Calculated properties

At the r²SCAN+rVV10 level, Ta5MoTe4 [Cmmm] shows a density of 11.35 g/cm³, an energy above competing phases of 77 meV/atom, a cohesive energy of 6.02 eV/atom and a states at Fermi level of 0.43 per eV per atom.

According to r2SCAN meta-GGA, MnFe6Hg [P4/nmm] (remark: the magnetic order is undecided) has a largest atomic moment of 3.71 μB, a magnetisation of 2.16 T, a size of the spin polarisation at Fermi level of 59 % and a lead of parallel spins over the best other order of 2 meV per magnetic atom.

At the RPBE level, a (001) slab of MnCoNiGe [P21/m] shows an adsorption energy of O by RPBE of 0.11 eV, an adsorption energy of C by RPBE of 1.87 eV and an adsorption energy of C less that of O by RPBE of 1.76 eV.

When NbCl5 (C2/m) is measured, the formation enthalpy is -797.7 kJ/mol (at 298 K). At the r²SCAN+rVV10 level, NbCl5 [C2/m] shows a formation energy of -1.58 eV per atom.

At the vdW-DF-cx level, BaSrPt [R-3m] shows a formation energy of -0.60 eV per atom.

According to r2SCAN meta-GGA, a neutral B vacancy in BaBAsO5 [P3221] (B-rich conditions) has a formation energy of 8.81 eV.

According to r2SCAN meta-GGA, Be19SiS19 [P3] has a formation energy of -1.10 eV per atom.

In experiments on TiSb (P63/mmc), the volume is 22.91 Å³/atom (diffraction). According to r2SCAN meta-GGA, NiAs-type TiSb [P63/mmc] has a volume of 22.1 Å³ per atom.

At the r²SCAN+rVV10 level, pyrite-type MgSe2 [Pa-3] shows a density of 4.53 g/cm³, an energy above competing phases of -22 meV/atom and a cohesive energy of 3.41 eV/atom.

At the DFT (PBEsol) level, a neutral Cu vacancy in Ti4CuAu3 [P4mm] shows a change of the net moment by a vacancy of 0.00 μB.

At the r²SCAN+rVV10 level, the (102) surface of Mg3Si4O10(O2) [Cc] (remark: perhaps lowered by a distortion) shows a surface energy of 1.53 J/m².

According to r2SCAN meta-GGA, ordered Hf2Se0.5S0.5 [P4mm] has a mean surface energy of the equilibrium shape of 0.56 J/m², a share of the equilibrium shape on its main form of face of 73 %, a flatness of the equilibrium shape of 5.03, an elongation of the equilibrium shape of 1, a sphericity of the equilibrium shape of 0.60 and a formation energy of a 5 nm particle of -0.787 eV per atom.

According to r2SCAN meta-GGA, KBa2NbO4(O2) [C2/c] has a net magnetic moment of 0.00 μB per atom.

At the r2SCAN meta-GGA level, L10 FeNi [P4/mmm] shows a shear modulus of 83 GPa and a Young's modulus of 219 GPa.

At the r²SCAN+rVV10 level, a neutral S vacancy in K3Sr5Sm4AsS11 [Pmma] (S-rich conditions) shows a formation energy of 4.92 eV.

As measured, Nb3Ir (Pm-3n) has a volume of 16.92 Å³/atom (diffraction). According to r2SCAN meta-GGA, Nb3Ir [P4/mmm] has a volume of 17.0 Å³ per atom.

According to r2SCAN meta-GGA, the (131) surface of Fe2NiSi3 [Cmmm] has a surface energy of 1.19 J/m².

At the r2SCAN meta-GGA level, BaAuGe [P63/mmc] (remark: the magnetic order is undecided) shows a largest atomic moment of 0.04 μB, a magnetisation of 0.02 T and a size of the spin polarisation at Fermi level of 18 %.

At the r2SCAN meta-GGA level, PdPt2Ag12Au21 [P-3m1] shows a volume of 17.2 Å³ per atom.

At the HSE06 hybrid DFT level, Ti5O(AsO4)6 [R-3] shows a calculated least direct gap of 4.89 eV, a calculated band gap with spin-orbit coupling of 4.88 eV, a density of 3.12 g/cm³ and an energy above competing phases of -4 meV/atom.

At the r2SCAN meta-GGA level, Hf7TeO16 [P1] shows a formation energy of -3.43 eV per atom.

At the r²SCAN, against HSE06's band edges level, Li on the Mg site in orthorhombic MgGeN2 shows a defect's deepest level, from the nearer band edge of 1.01 eV and a defect's acceptor level, above the valence-band top of 1.01 eV.

At the DFT-LDA level, MAB phase Mo2AlB2 [Cmmm] shows a formation energy of -0.49 eV per atom.

At the HSE06 hybrid DFT level, LiBa2B5O10 [P21/m] shows a calculated least direct gap of 6.95 eV and a calculated band gap with spin-orbit coupling of 6.67 eV.